crystal; symmetry; system; method; remark; result; lab value
Mg4CdO5; Immm; -; PBEsol; -; "lattice constant a 3.040 Å; lattice constant b 4.359 Å; lattice constant c 15.39 Å; density 4.717 g/cm³; mean distance to the nearest neighbour 2.102 Å; mean distance from Cd to its 6 nearest neighbours 2.270 Å"; -
WMo3N4; P-6m2; S_N defect (next to 3 Mo and 3 W), 25% S; PBEsol; -; "lattice constant a 2.892 Å; lattice constant c 12.01 Å; mean distance from the doped site to its 6 nearest neighbours 2.482 Å; change in volume per atom 10.02 %"; -
W3Mo2; Fmmm; (010) slab, 6.7 Å film; PBEsol; -; density of states within about 0.2 eV of the Fermi level 0.877 states/eV per atom; -
La3Pb7; Cmmm; (100) surface, 4.8 Å film; PBEsol; doubtful; density of states within about 0.2 eV of the Fermi level 0.952 states/eV per atom; -
GaAl3N4; P-42m; Ga_Al^0 defect (site 1 of 2), under -3% of biaxial strain in the (001) plane, 32-atom cell; PBEsol; -; "mean outward shift of the defect site's first shell of neighbours 0.047 Å; largest shift of a host atom 0.048 Å"; -
wurtzite CdS; P63mc; (11-20) surface, 6.2 Å film; LAK; -; electron affinity 3.9 eV; CdS (P63mc): electron affinity = 4.5 eV
Sr4Mg2P3Cl3; C2/m; -; PBEsol; -; "density 2.975 g/cm³; mean distance to the nearest neighbour 2.663 Å; lattice constant a 17.59 Å; lattice constant b 4.168 Å; lattice constant c 9.411 Å; β of the conventional cell 104.5 °"; -
Hf3Nb5C2N6; Amm2; -; PBE; -; formation energy -1.2 eV per atom; -
rock salt ScN; -; (001) slab, 13.4 Å film; PBE; -; work function 3.6 eV; -
HfSnSi2O8; Imm2; -; MACE-MPA-0+D3(BJ) (machine-learned potential); doubtful: the cell and its end members may not have kept one structure; energy of mixing from SnSiO4 and HfSiO4 in the I41md structure 9.271 meV/atom; -
orthorhombic GeS; Pnma; sheet, 2 layers; LDA; -; hole mass (harmonic mean over directions) 1.477 m_e; -
tetragonal ZrO2; -; (101) slab, 5.9 Å film; PBEsol; -; "mean distance to the nearest neighbour 2.086 Å; distance between the film's outermost nuclei 4.491 Å; shortest distance between two atoms 2.053 Å"; -
Sc2AlN3; C2/m; -; PBEsol; -; "density 4.256 g/cm³; mean distance to the nearest neighbour 2.119 Å; lattice constant a 9.733 Å; lattice constant b 4.371 Å; lattice constant c 6.151 Å; β of the conventional cell 108.6 °"; -
NaYS2; R-3m; (11-20) surface, 3.9 Å film; PBE; -; electron affinity 2.5 eV; -
CsTlClI; P4mm; -; PBEsol; without LO-TO splitting; highest zone-center phonon 125 cm⁻¹; -
SnGeSb2; I-42d; (110) slab, 11.5 Å film; PBEsol; -; "mean distance to the nearest neighbour 2.823 Å; distance between the film's outermost nuclei 9.158 Å; shortest distance between two atoms 2.747 Å"; -
NbWS4; Pmmn; isolated sheet, 2 layers; PBE; -; density of states within about 0.2 eV of the Fermi level 0.453 states/eV per atom; -
Li2LuBiS4; C2/m; -; PW91; -; computed band gap 2.0 eV; -
PdNiGeSi; P21/m; (010) surface, 5.2 Å film; AM05; doubtful: it includes the strain energy of another functional's geometry; surface energy 1.5 J/m²; -
NbO2; I41/a; -; PBE; -; "lattice constant a 9.714 Å; lattice constant c 6.045 Å"; -
β-quartz GeO2; -; -; r²SCAN; -; volume 16 Å³ per atom; GeO2 (P42/mnm): volume = 9.26 Å³/atom (diffraction)
RuNiGe4; R-3m; -; PET-OMAD-S (machine-learned potential); -; volume 16 Å³ per atom; -
BiTeI; P3m1; isolated sheet, 2 layers; HSE06@PBE; doubtful; electron affinity 3.8 eV; -
Ru3Pt; Imm2; -; PBE; -; "density of states within about 0.2 eV of the Fermi level 1.060 states/eV per atom; mean Fermi velocity 3.993 10⁵ m/s"; -
antifluorite K2O; Fm-3m; neutral K vacancy, 48-atom cell; PBEsol; -; "computed widest gap near the Fermi level 1.889 eV; computed gap between filled and empty levels 0.000 eV"; -
NaCl-type ZrAs; -; V_Zr^0 defect, 32-atom cell, Zr-rich; SevenNet-0 (machine-learned potential); -; formation energy 1.7 eV; -
Ga2Al2N3As; Pm; C_N defect (site 2 of 3), 16.7% C; PBEsol; -; "lattice constant a 5.567 Å; lattice constant b 3.216 Å; lattice constant c 5.966 Å; mean distance from the doped site to its 4 nearest neighbours 1.989 Å; change in volume per atom -0.055 %"; -
pyrochlore La2Zr2O7; -; -; HSE06@PBE; -; "computed widest gap near the Fermi level 5.713 eV; computed gap between filled and empty levels 5.713 eV"; -
3C-SiC; -; P_Si defect, 1 in 27; MACE-MPA-0+D3(BJ) (machine-learned potential); -; substitution energy 1.2 eV; -
GeSi7; P-43m; V_Si^0 defect (next to 4 Si), 32-atom cell, Ge-rich; r²SCAN; doubtful: it includes the strain energy of another functional's geometry; formation energy 4.2 eV; -
SnGeSe2; Pmc21; isolated sheet, 1 layer; LDA; doubtful; ionization energy 5.0 eV; -
Zr2Sn2S5Se3; Cm; Cl_S defect (site 2 of 3), 1 in 10; LDA; -; substitution energy -1.1 eV; -